MACE-MPA-0 (machine-learned potential) run on half-Heusler TiPtGe (F-43m), Al substituting for Ge, 1 in 8 finished: energy of substitution = -0.1 eV
DFT (PBEsol) run on Si3Ge2C3 (Fmm2), (110) facet, 7.1 Å thin film finished: average nearest-neighbor distance = 1.936 Å, height difference between the highest and lowest nuclei in the film = 7.048 Å, shortest interatomic contact = 1.807 Å
AM05 run on GaAlN2 (P3m1) finished: computed largest eigenvalue gap in the neighborhood of the Fermi level = 2.828 eV, computed highest occupied to lowest unoccupied eigenvalue gap = 2.828 eV
DFT (PBEsol) run on Mn2CoPd (P4/mmm) finished: D(E) averaged from about 0.2 eV below to about 0.2 eV above EF = 0.564 states/eV per atom, Fermi velocity averaged over the Fermi surface = 3.275 10⁵ m/s, spin polarisation in the vicinity of the Fermi level = 54.13 %, largest single-site spin moment (m_max) = 3.440 Bohr magnetons
DFT (PBE) run on Ge2SiN4 (I-42d) finished: V/N = 11 Å3/atom
DFT (PBEsol) run on GeBiSbTe4 (R3m), sheet, 2 layers (remark: doubtful) finished: IP = 4.8 eV
DFT (PBEsol) run on MgCdSSe (Pmm2) finished: electron effective mass m* = 0.16 m_0
revPBE run on WMoSi4 (P2_1/m), point defect Al_Si (next to 2 Mo, 5 Si and 3 W), 1 out of 16 (remark: doubtful) finished: D(E) averaged from about 0.4 eV below to about 0.4 eV above EF = 0.177 states/eV per atom
DFT (PBE) run on TiSi2O6 (C222), point defect Ga_Ti, 1 out of 4 finished: cell spin magnetic moment = 1 Bohr magnetons, largest single-site spin moment (m_max) = 0.112 Bohr magnetons
DFT (PBE) run on SnGeO4 (I4_1md) finished: cell parameter a = 6.616 Å, unit cell dimension c = 6.150 Å, crystal density = 6.301 g/cm³, average nearest-neighbor distance = 1.933 Å, mean separation ⟨d⟩ between germanium and its 6 closest neighbors = 1.952 Å
WC run on MgCu2 (Fd-3m) finished: V/N = 14 Å3/atom [measured: volume 14.42 Å³/atom (diffraction)]
PBE+D3(BJ) run on SbI3 (antimony(III) iodide) (P-31m), neutral point defect V_I, 24-atom supercell, I-rich conditions finished: E_f = 2.2 eV
SevenNet-l3i5+D3(BJ) (machine-learned potential) run on Bi2Sb2Se3TeS2 (Cm) finished: B0 = 31 GPa
WC run on RhAl3 (P4/mmm) finished: V/N = 15 Å3/atom
r2SCAN meta-GGA run on In3GaTe4 (I-42m), (100) facet, 16.4 Å thin film (remark: doubtful: it includes the strain energy of another functional's geometry) finished: surface energy per unit area = 0.1 J m-2
PBE0@PBE run on In2SeS (R3m) finished: computed smallest direct gap = 1.533 eV
MEAM (force field) run on CoPd3 (Pm-3m) finished: mixing enthalpy (reference states: Pd and Co, both in space group Fm-3m) = -87.56 meV per atom
DFT-LDA run on Ge2Sb4Se3Te5, atomically thin sheet (remark: doubtful) finished: IP = 5.8 eV
r2SCAN meta-GGA run on famatinite (Cu3SbS4), neutral point defect V_Cu (site 1 of 2), supercell of 32 atoms finished: average outward displacement of the defect's nearest neighbors = -0.044 Å, maximum displacement of a host atom from its unrelaxed position = 0.074 Å
r²SCAN+rVV10 run on MoN (molybdenum mononitride) (P6_3/mmc), (10-10) facet, 7.4 Å thin film (remark: doubtful: it includes the strain energy of another functional's geometry) finished: surface energy per unit area = 2.6 J m-2
optB88-vdW run on Be2MnCo (Fm-3m), (110) surface, 3.7 Å film finished: workfunction = 4.8 eV
r2SCAN meta-GGA run on chalcopyrite cadmium germanium diarsenide (I-42d), point defect Sn_Ge, 1 out of 8 finished: cell parameter a = 6.007 Å, unit cell dimension c = 11.37 Å, mean dopant–neighbour distance over the 4 closest atoms = 2.603 Å, volume change per atom = 1.505 %
DFT-LDA run on GaAl3PAs3 (R3m), neutral point defect V_As (site 2 of 3), supercell of 32 atoms finished: computed largest eigenvalue gap in the neighborhood of the Fermi level = 0.306 eV, computed highest occupied to lowest unoccupied eigenvalue gap = 0.000 eV
DFT (PBE) run on stannite-type Cu2HgSnSe4, neutral point defect Se_Sn, supercell of 32 atoms finished: computed highest occupied to lowest unoccupied eigenvalue gap = 0.000 eV